Computed values

- Cd₂HfZrN₄ (space group P2/m, #10), at the lattice parameters of Mg₂HfZrN₄: DFT-HSE06 calculated smallest direct gap 3.243 eV, shear modulus (Hill average) 127.6 GPa, Young's modulus (Hill average) 337.5 GPa, Poisson's ratio (Hill average) 0.322, longitudinal speed of sound in a polycrystal 6.930 km/s, transverse speed of sound in a polycrystal 3.550 km/s
- H₄SnNCl₃ (space group R3, #146): TPSSh calculated smallest direct gap 3.502 eV
- ZnInGaSe₃Te (space group P1, #1), under uniaxial strain of +2.4% in the [100] direction: revM06 calculated smallest direct gap 3.408 eV
- Li₂TlAsS₄ (space group I4̄2m, #121), +1.5% equibiaxial strain in (100): DFT-HSE06 calculated smallest direct gap 2.581 eV, median energy of the optical transitions 6.786 eV, energy relative to the unstrained cell 1.108 meV/atom, mean in-plane stress, positive in tension 0.572 GPa
- zinc monoxide (space group P3m1, #156), under uniaxial strain of +2.4% in the [112̄0] direction: DFT-PBEsol calculated smallest direct gap 0.566 eV [observed: unstrained ZnO (P63mc): band gap 3.2 eV (bulk)]
- C₄H₆As₁₀ (space group P2₁/c, #14): rev-vdW-DF2 calculated smallest direct gap 0.269 eV
- AuSb₃O₆ (space group P2/m, #10), 10 GPa: r²SCANh calculated smallest direct gap 1.516 eV
- BAl₄P₄As (space group R3m, #160): DFT-HSE06 calculated smallest direct gap 1.505 eV
- C10H18Br2N4Se2Sn (space group P-1): HSE12 calculated smallest direct gap 4.789 eV
- FeGa3 (space group P42/mnm), +4.5% shear strain between [100] and [001]: N12 calculated smallest direct gap 0.708 eV
- Li3TaO4 (space group I-43m): DD-RSH-CAM calculated smallest direct gap 7.912 eV [observed: Li3TaO4 (alloy, Fm-3m): smallest direct gap 4.95 eV (diffuse reflectance)]
- AuCd₂AlTe₄ (space group I4̄2m, #121), at the lattice parameters of AgCd₂AlTe₄: AM05 calculated smallest direct gap 0.459 eV
- BaAgAuSiTe₃Se (space group P1, #1): DFT-HSE06 calculated smallest direct gap 0.937 eV, hole mass (harmonic mean over directions) 0.325 m_e
- C₆H₇NS₃ (space group P2₁/m, #11): HISS calculated smallest direct gap 2.915 eV
- Al3Cu3SeS5 (space group P31m), on the lattice of Sc3Cu3SeS5: DFT-PBEsol calculated smallest direct gap 1.028 eV
- Pb5ZnSe6 (space group C2/m), +2% uniaxial strain along [001]: evGW0@PBEsol calculated smallest direct gap 0.916 eV
- cadmium aluminum oxide (space group Imma, #74), +4.5% equibiaxial strain in (001): DFT-r2SCAN calculated smallest direct gap 2.420 eV
- C₃H₂₀Cl₂N₂O₅Pt (space group P1̄, #2), 0.5 GPa: HSE06+D3(BJ) calculated smallest direct gap 3.771 eV
- LN-type zinc metatitanate, under uniaxial strain of +1.2% in the [0001] direction: DFT-HSE06 calculated smallest direct gap 4.658 eV, energy relative to the unstrained cell 0.922 meV/atom, uniaxial stress, positive in tension 2.585 GPa [observed: unstrained ZnTiO3 (R-3): band gap 3.06 eV]
- Ca2BiTlS5 (space group Cmc21), at 6 GPa: PBE0-1/3 calculated smallest direct gap 2.628 eV
- Mg₂Hg₃S₄Se (space group I4̄m2, #119): AM05 calculated smallest direct gap 0.683 eV
- Rb₂PbCd₂Se₄ (space group C2/m, #12), 4 GPa: DFT-HSE06 calculated smallest direct gap 2.550 eV, median energy of the optical transitions 5.403 eV
- Bi2SO5 (space group Cm), at 5 GPa: CAM-B3LYP calculated smallest direct gap 7.255 eV
- Sr2CPNIBr (space group Pm), on the lattice of Ba2CPNIBr: DD-r²SCANH calculated smallest direct gap 4.609 eV